Calculated properties

- cubic WMoO₆ in Fm3̄m, +2.4% (001) biaxial strain, out-of-plane dimension fixed: HSE06@PBE (remark: doubtful: the smearing may have much effect on the result) computed lowest direct bandgap 1.610 eV
- orthorhombic Ba₂InSbSe₅ in Cmc2₁, [001] axis strained uniaxially by +1.5%: DFT (PBEsol) mean atomic volume 29.4 A^3/atom [observed: unstrained Ba2InSbSe5 (Cmc21): volume = 29.56 Å³/atom (153 K, diffraction)]